Computed values

## As6GaIn5 (P31m)
PBEsol results
formation energy: -0.20 eV per atom

## Mn3PtZn4 (Cmmm)
WC results
atomic volume: 13.3 Å3/atom

## CSi3 (P3m1), +3.6% shear strain between [0001] and [1-100]
Tersoff (force field) results
E_strain: 3.964 meV atom⁻¹
shearing stress (τ): 2.449 GPa

## defect chalcopyrite CdAl2S4 (I-4), +1% biaxial strain in the (110) plane
PET-MAD-S 1.6+D3(BJ) (machine-learned potential) results
E_strain: 1.251 meV atom⁻¹
half-trace of the in-plane stress tensor (compression negative): 0.893 GPa

## InAlAsP (Pmm2)
PBE+D3(BJ) results
Voigt–Reuss–Hill shear modulus: 35.31 GPa
modulus of elasticity (Hill average): 90.53 GPa
Poisson's ratio (Hill): 0.282
empirically predicted hardness HV: 5.332 GPa
longitudinal wave velocity of the polycrystalline aggregate: 5.228 km s⁻¹

## Co3Fe4MnPt2 (Pm)
PBE results
density ρ: 11.08 g cm⁻³
average distance from each atom to its closest neighbor: 2.475 Å
lattice parameter a: 6.489 Å
b-axis lattice constant: 2.800 Å
c lattice constant: 7.017 Å
β (conventional cell): 96.48 °

## HfIr2Si4Ti (Pm), at 4.5 GPa
PBE results
density of states within about 0.2 eV of the Fermi energy: 0.538 states/eV per atom

## Hf3N2Zr (Amm2)
r2SCAN results
density of states within about 0.4 eV of the Fermi energy: 0.397 states/eV per atom

## Se2Te2TiV, atomically thin sheet, +2% biaxial strain in its plane
PBE results
remark: doubtful
work function: 4.79 eV

## CuLaO4Y (Aem2), +2.4% biaxial strain in the (010) plane, other dimensions held
MACE-MPA-0 (machine-learned potential) results
E_strain: 13.31 meV atom⁻¹
half-trace of the in-plane stress tensor (compression negative): 6.283 GPa

## InO7ScSi2 (C2), -2% biaxial strain in the (010) plane
PBE results
directionally averaged hole effective mass (harmonic mean): 2.333 m0

## Al8Se5S3 (Cm)
HSE06@PBE results
calculated energy gap: 1.95 eV

## Sr2TiTaO6 (P4/mmm)
WC results
calculated energy gap: 0.00 eV

## Na2NiO6Si2 (Fdd2)
PBE+U results
net spin moment: 0.18 μ_B/atom

## O2Si (Ima2)
PBE results
electron effective mass m*: 2.41 m0
experiment: O2Si (amorphous): electron mass 0.5 m_e (film, tunnelling effective mass, thermally grown thin oxide, Fowler-Nordheim tunnelling)

## Nb2O8TaW (Cmm2)
PBEsol results
density of states within about 0.4 eV of the Fermi energy: 0.409 states/eV per atom

## O3Rb2Te (C2/m)
SevenNet-l3i5 (machine-learned potential) results
atomic volume: 24.8 Å3/atom
experiment: volume 22.73 Å³/atom (diffraction)

## AlAsInSb (Pmm2)
PET-MAD-S 1.6 (machine-learned potential) results
Voigt–Reuss–Hill shear modulus: 26.12 GPa
modulus of elasticity (Hill average): 67.46 GPa
Poisson's ratio (Hill): 0.291
empirically predicted hardness HV: 3.945 GPa
longitudinal wave velocity of the polycrystalline aggregate: 4.255 km s⁻¹
polycrystalline transverse sound velocity: 2.310 km s⁻¹

## sulvanite Cu3S4Ta
PBE results
atomic volume: 21.4 Å3/atom

## AlLi2O4V (P2/m)
SevenNet-0 (machine-learned potential) results
lowest zone-centre optic mode frequency (negative when imaginary): 152.6 cm^-1

## C6NbTa3Ti2 (C2), at 5 GPa
PBE results
lattice parameter a: 5.400 Å
b-axis lattice constant: 9.351 Å
c lattice constant: 5.401 Å
density ρ: 10.38 g cm⁻³
average distance from each atom to its closest neighbor: 2.184 Å
min. C–1NN distance: 2.168 Å

## HfO6Sn2Zr (Pmm2), on the lattice of Ge2ZrHfO6
PBEsol results
remark: doubtful
directionally averaged hole effective mass (harmonic mean): 0.465 m0

## ScPb2SbO6 (P4/mmm), P4/mmm order with 67% unlike pairs
SevenNet-l3i5 (machine-learned potential) results
ΔE relative to the Fm-3m configuration: 36.90 meV atom⁻¹

## ZrWO5 (I4mm), at 1.5 GPa
PET-OMAD-S (machine-learned potential) results
atomic volume: 19.2 Å3/atom

## OTaTe (Pmn21), at 5 GPa
WC results
calculated energy gap: 0.00 eV

## GaInSb2 (P3m1)
PET-MAD-S 1.6 (machine-learned potential) results
formation energy: -0.20 eV per atom

## STeZn2 (P-4m2)
PBE results
lowest zone-centre optic mode frequency (negative when imaginary): 66.22 cm^-1

## CuNiPdZn (F-43m)
PBE results
mean Fermi speed: 6.973 10⁵ m/s

## Cu3O5Sr2 (Immm), -2% biaxial strain in the (100) plane
PBEsol results
lattice parameter a: 3.477 Å
b-axis lattice constant: 3.836 Å
c lattice constant: 17.99 Å
density ρ: 6.173 g cm⁻³
average distance from each atom to its closest neighbor: 2.044 Å
min. Sr–1NN distance: 2.589 Å

## delta-TaN (Fm-3m)
LDA results
atomic volume: 10.2 Å3/atom
experiment: TaN (P6/mmm): volume 11.28 Å³/atom (diffraction)

## HfO6RuSr2 (I4/m)
PBE results
density of states within about 0.4 eV of the Fermi energy: 0.292 states/eV per atom
spin polarization around the Fermi energy: -73.81 %
max. atomic spin moment ms: 1.401 Bohr magnetons

## CdCs2O6Se2 (R-3m)
PBEsol results
static dielectric constant: 8.5